DFT results

Formula  Symmetry  System  expt.  Theory  Remark  Result
ScSn2BiO6  Imm2  -4.5% biaxial strain in the (001) plane  -  PBE  -  longest distance from O to its first shell of neighbours 2.232 Å; strain normal to the (001) plane 10.16 %
Cs2GeI6Pb  Fm-3m, no. 225  -  -  PBE  -  hole mass (harmonic mean over directions) 0.077 m_e
Ba2O9SrTi3  Cmmm, no. 65  under 16 GPa  -  r2SCAN  doubtful  hole mass (harmonic mean over directions) 1.123 m_e
YH2  Fm-3m  on the lattice of LaH2  -  PBEsol  -  lowest optical phonon at the zone centre (negative if imaginary) 632.7 cm⁻¹
InN3Sc2  P4/mmm, no. 123  under uniaxial strain of +4.5% in the [001] direction  -  HSEsol  doubtful: the step to a band edge, which was taken from another method's bands, may not hold here  calculated smallest direct gap 1.307 eV
CrS3Ti  R3c, no. 161  -  -  LDA  doubtful: it includes the strain energy of another functional's geometry  energy of formation -1.1 eV/atom
TiMo2Co2Si3  Cmcm  -  -  PBE  -  volume 13 Å³/atom
ordered Ba0.5Ca0.5TiO3  P4/mmm, no. 123  -  -  PBE  -  volume 12 Å³/atom
WMo2SnTe8  -  sheet, +2.25% uniaxial strain in its plane, at right angles to a shortest lattice vector  -  rev-vdW-DF2  -  calculated band gap 0.0 eV
γ′-CFe4  Pm-3m, no. 221  under uniaxial strain of +3% in the [111] direction  -  PBE  -  density of states within about 0.2 eV of the Fermi level 1.039 states/eV per atom; spin polarisation near the Fermi level -65.36 %; largest spin moment on one atom 3.026 μB; energy relative to the unstrained cell 2.496 meV/atom; uniaxial stress, positive in tension 3.109 GPa
8H-CSi  -  +1.5% equibiaxial strain in (0001), other strain components zero  unstrained CSi (phase not stated): electron mass = 0.6 m_e  PBE+D3(BJ)  -  mean electron mass 0.38 m_e
LiMg  P-6m2, no. 187  -  -  PBE  -  lattice constant a 3.114 Å; lattice constant c 5.066 Å; density 1.220 g/cm³; mean distance to the nearest neighbour 3.106 Å; shortest distance from Li to its first shell of neighbours 3.106 Å; longest distance from Li to its first shell of neighbours 3.114 Å
I4Zr  C2/c, no. 15  (001) plane strained biaxially by -0.75%  -  PBEsol  -  calculated smallest direct gap 1.610 eV
ScZr3  Pm-3m, no. 221  -  -  LDA  doubtful  density of states at the Fermi level 1.632 states/eV per atom
ordered Ge0.25Si0.75  P2/m, no. 10  -  -  HSE06@PBE  doubtful: a single step from semilocal orbitals may not be sound here  calculated band gap 0.7 eV
cubic AlLaO3  -  -  -  PW91  -  mean electron mass 0.57 m_e
ordered Mg0.25Cd0.5Zn0.25Te  Cm, no. 8  under uniaxial strain of -0.5% in the [001] direction  -  PBE  -  lattice constant a 15.21 Å; lattice constant b 4.592 Å; lattice constant c 7.911 Å; density 5.036 g/cm³; mean distance to the nearest neighbour 2.761 Å; shortest distance from Zn to its first shell of neighbours 2.682 Å
CdZn3SSe3  R3m  -  -  PBEsol  without LO-TO splitting  top optical phonon 281 cm-1
F6InKRb2  Fm-3m, no. 225  (001) plane strained biaxially by +2.4%  -  SevenNet-l3i5 (machine-learned potential)  -  energy relative to the unstrained cell 4.866 meV/atom; mean in-plane stress, positive in tension 1.507 GPa
C15 Au2Pb  -  (110) plane strained biaxially by +1.2%  unstrained Au2Pb (Fd-3m): volume = 20.75 Å³/atom (diffraction)  SevenNet-0 (machine-learned potential)  -  volume 22 Å³/atom
CrLaLiO4  P4/nmm, no. 129  -  -  r2SCAN  -  net moment 0.0 μB/atom
Ag4Pt  Im-3m, no. 229  -  -  PBEsol  -  energy of formation 0.5 eV/atom
C2PbSi  Pmm2, no. 25  under 2 GPa  -  rev-vdW-DF2  -  volume 15 Å³/atom
AlAs2B  R3m, no. 160  under uniaxial strain of +3% in the [0001] direction  -  LDA  without LO-TO splitting  top optical phonon 606 cm-1